PBEsol gives A15 Zr3Sn (Pm-3n) (remark: doubtful) a phonon-limited resistivity at 300 K of 88.4 μΩ cm.
PBEsol predicts that beta1-Ni<sub>3</sub>Si (ε_[111] = +0.8%, uniaxial) (remark: doubtful) has a phonon-limited resistivity at 300 K of 37.3 μΩ cm. When unstrained Ni3Si (Pm-3m) is measured, the resistivity is 80 μΩ cm (295 K, lower end of the range 80–90 quoted in a review's table).
PBEsol gives NaCl-type LaS a phonon-limited resistivity at 300 K of 14.4 μΩ cm. As measured, it has a resistivity of 25 μΩ cm (cubic).
PBEsol gives bcc Mo (remark: doubtful) a phonon-limited resistivity at 300 K of 5.3 μΩ cm. As measured, it has a resistivity of 5.3 μΩ cm (295 K, bulk pure metal).